At the HSE06@PBE level, orthorhombic BaSrHf2O6 (No. 25) shows a calculated electronic band gap of 5.4 eV.
In experiments on ScPt (Pm-3m), the volume is 17.45 Å³/atom (diffraction). According to RPBE, B2 ScPt (Pm-3m) has an average volume per atom of 18 A^3/atom.
At the GLLB-SC level, orthorhombic PbHfO3 (No. 38) (+1.2% equibiaxial strain in (100)) shows an electron effective mass m* of 0.39 m₀.
According to GGA-PBE, rhombohedral ordered Ga0.5Al0.5Sb (No. 160) (-4.5% [11-20] uniaxial strain) (remark: doubtful: the gap is so narrow that the bands may be inverted) has a hole effective mass m_h* harmonically averaged over directions of 0.077 m₀.
At the MACE-MPA-0 (machine-learned potential) level, tetragonal TiMoRu2 (No. 123) (remark: without LO-TO splitting) shows a highest-frequency Γ mode without LO–TO splitting of 267 cm-1.
According to PET-OMAD-S (machine-learned potential), rhombohedral Nb3Mo3PtAl (No. 146) (+1% [0001] uniaxial strain) has a strain energy of 0.997 meV/atom and a uniaxial stress (tension positive) of 2.018 GPa.
According to PET-OMAD-S+D3(BJ) (machine-learned potential), W2S3Se (Pmm2) has a relative energy E_rel (reference: Pmn21 ordering) of 1.050 meV/atom.
At the PET-OMat-S (machine-learned potential) level, PbFe2HfO6 (R3) shows a C44 of 42.73 GPa, a Voigt-Reuss-Hill Poisson ratio ν_VRH of 0.323, a longitudinal wave speed c_L in a polycrystal of 5.052 km/s, an aggregate shear-wave velocity V_S of 2.583 km/s and a Θ_D (elastic) of 371.5 K.
According to PET-MAD-S 1.6 (machine-learned potential), hexagonal Sn3P4 (No. 176) has a Hill-averaged shear modulus G_H of 18.58 GPa, an E_VRH of 49.33 GPa, a C11 of 73.10 GPa, a C12 of 38.36 GPa, a C13 of 29.90 GPa and a C33 of 86.04 GPa.
At the PET-MAD-S 1.6 (machine-learned potential) level, trigonal Ta3WC2 (No. 164) (12% unlike-species pairs, P-3m1 ordering) shows a relative energy E_rel (reference: P3m1 ordering) of 10.30 meV/atom.
According to GGA-PBE, trigonal Ta2NbCrN4 (No. 156) (-1.5% equibiaxial strain in (11-20)) has a N(E) within ~0.2 eV of E_F of 0.356 states/eV per atom, a spin polarization near the Fermi level of -12.35 %, a largest local magnetic moment (spin contribution) of 1.456 Bohr magnetons, a strain energy of 6.329 meV/atom and an average in-plane stress (σ_xx + σ_yy)/2 (tensile > 0) of -5.053 GPa.
According to GW (G₀W₀@PBE), monoclinic ordered Ge0.75Si0.25O2 (No. 12) (-2.4% [001] uniaxial strain) has a calculated direct band gap of 4.831 eV.